When K4Nb6O17 (Pna21) is measured, the band gap is 3.3 eV. We ran B3LYP on tetrapotassium hexaniobate (K₄Nb₆O₁₇) [#33] (structure relaxed at the r²SCAN level) and found that its computed minimum vertical gap between the valence and conduction bands is 4.65 eV.
In the lab, RbI (Fm-3m) shows a band gap of 6.1 eV (rocksalt). When NaCl-type rubidium iodide (based on the r²SCAN-rVV10 crystal structure) is calculated with HISS, the computed minimum vertical gap between the valence and conduction bands is 5.31 eV.
Experiment gives BeSe (F-43m) a smallest direct gap of 5.5 eV (zincblende, direct gap at zone centre). When zinc-blende beryllium selenide [#216] (structure relaxed at the r²SCAN level) is calculated with TASK, the computed minimum vertical gap between the valence and conduction bands is 6.24 eV.
When neodymium(III) phosphate (NdPO₄) [#14] is calculated with HSE06+D3 (remark: 4f levels left out), the computed minimum vertical gap between the valence and conduction bands is 7.66 eV.
When Ba2GaSe4 (P21/c) is measured, the band gap is 1.63 eV (UV/vis/NIR diffuse reflectance). We ran HISS on Ba₂GaSe₄ [#14] (based on the r²SCAN-rVV10 crystal structure) and found that its computed minimum vertical gap between the valence and conduction bands is 2.25 eV.
When Ge3Ru2 (P-4c2) is measured, the band gap is 0.34 eV (tetragonal (high-temperature), high-temperature phase, from resistivity, resistivity vs temperature). When high-temperature Ge₃Ru₂ is calculated with HSE06+D3, the computed minimum vertical gap between the valence and conduction bands is 0.73 eV.
When DyGG (Dy₃Ga₅O₁₂) [#230] is calculated with r²SCANh (remark: 4f levels left out), the computed minimum vertical gap between the valence and conduction bands is 5.15 eV.
We ran revPBE on hardystonite (Ca₂O₇Si₂Zn) and found that its computed minimum vertical gap between the valence and conduction bands is 4.43 eV.